Computed values

[r2SCAN+U] Ni6Sb2O11 [P-1]: magnetic moment = 0.00 μ_B/atom
[r2SCAN] AlAuZr [P63/mmc]: magnetic moment = 0.00 μ_B/atom
[r2SCAN+rVV10] Lu2LiKTe4 [R-3m]: magnetic moment = 0.00 μ_B/atom
[r2SCAN] PtLi2S3 [C2/m]: magnetic moment = 0.00 μ_B/atom
[r2SCAN] LuNa5O4 [C2]: magnetic moment = 0.00 μ_B/atom
[r2SCAN+D4] C6O2Cl6 [C2/c]: magnetic moment = 0.00 μ_B/atom
[PBE] Pd7NiMn2 [Cmmm]: magnetic moment = 1.03 μ_B/atom
[r2SCAN+rVV10] Gd2Cu5Ga12 [I4/mmm] (remark: the magnetic order is undecided): magnetic moment = 0.75 μ_B/atom
[r2SCAN] Sn2LiRb [Fd-3m]: magnetic moment = 0.00 μ_B/atom
[PBE] cubic Tl2SiF6 [Fm-3m]: magnetic moment = 0.00 μ_B/atom
[r2SCAN+U] WKF6 [Imm2] (remark: the magnetic order is undecided): magnetic moment = 0.12 μ_B/atom
[r2SCAN+U] Cs5Ni2B3O10 [P2]: magnetic moment = 0.00 μ_B/atom
[r2SCAN] Ca2CrSbO6 [P21/c]: magnetic moment = 0.30 μ_B/atom; vs expt.: saturation moment per atom = 0.236 μB (powder, 5 K, magnetometry)
[r2SCAN] orthorhombic MnGeN2: magnetic moment = 0.00 μ_B/atom
[r2SCAN] Zr3O [P6322]: magnetic moment = 0.00 μ_B/atom
[r2SCAN] Ni4B3 [C2/c]: magnetic moment = 0.00 μ_B/atom
[r2SCAN] ZrHf3N4 [P-6m2]: magnetic moment = 0.00 μ_B/atom
[PBE] Fe2NiPtN [P4/mmm]: magnetic moment = 1.25 μ_B/atom
[r2SCAN+U] ReCrNiO6 [P-421m]: magnetic moment = 0.00 μ_B/atom
[r2SCAN+rVV10] BeHAsO4·H2O [P1]: magnetic moment = 0.00 μ_B/atom
[r2SCAN] Ta3Hf2YbGe3 [P4/nmm]: magnetic moment = 0.00 μ_B/atom
[r2SCAN] UAsN [P4/nmm]: magnetic moment = 0.33 μ_B/atom
[HSEsol] BaLiSb [P63/mmc]: magnetic moment = 0.00 μ_B/atom
[r2SCAN+U] Cr3FeMn4F20 [P-1]: magnetic moment = 0.86 μ_B/atom